Calculated properties

Pt4NaSi2 (I4/mcm, No. 140)
functional: a learned potential, on a structure that the potential relaxed and DFT didn't
volume of the MLFF-optimized structure without DFT optimization: 16.02 A^3/atom
ΔEf with both energy and relaxation from an ML potential instead of DFT: -0.446 eV per atom
ML-potential decomposition energy (negative if stable, structure relaxed by the potential and not by DFT): 153 meV atom⁻¹

Be2GeSiAs4 (I-4, No. 82)
functional: r²SCAN
ρ: 4.48 g cm⁻³
ΔE vs. competing phases: 0 meV atom⁻¹
E_coh per atom: 3.71 eV per atom

CaNiSi2O6 (C2/c)
functional: r2SCAN+U
maximum local moment m_max: 1.73 μB
μ_0M_s: 0.00 T
E(lowest non-FM order) − E(FM): -2 meV per magnetic atom

Sc2SiO5 (Pnnm, No. 58)
functional: r²SCAN
rigidity modulus: 57 GPa
Young modulus: 148 GPa

Sc4HfSiO20As4 (I4_1/a, No. 88)
functional: r²SCAN
V/N: 11.4 A^3/atom

Al2Cu2SeS3 (C2, No. 5)
functional: r²SCAN
net magnetization: 0.00 Bohr magnetons per atom

TaGa2CuN4 (Pmn2_1, No. 31)
functional: r²SCAN
bulk modulus: 174 GPa

Ti4N5 (100) (I4/m, No. 87)
functional: r²SCAN
E_surf: 1.47 J/m^2

Ta4Cd3HgO14 (111) (Pmna, No. 53)
functional: r²SCAN
remark: may be polar
E_surf: 1.39 J/m^2

InKTe2 (R-3m, No. 166)
functional: r2SCAN+rVV10
V/N: 33.5 A^3/atom
lab value: InKTe2 (I4/mcm): volume = 33.53 Å³/atom (diffraction)

AlGeTe (R-3m, No. 166)
functional: HSE06
calculated minimum direct energy gap: 1.26 eV

CrV3Ti2B2C4 (Pmmn, No. 59)
functional: r²SCAN
net magnetization: 0.00 Bohr magnetons per atom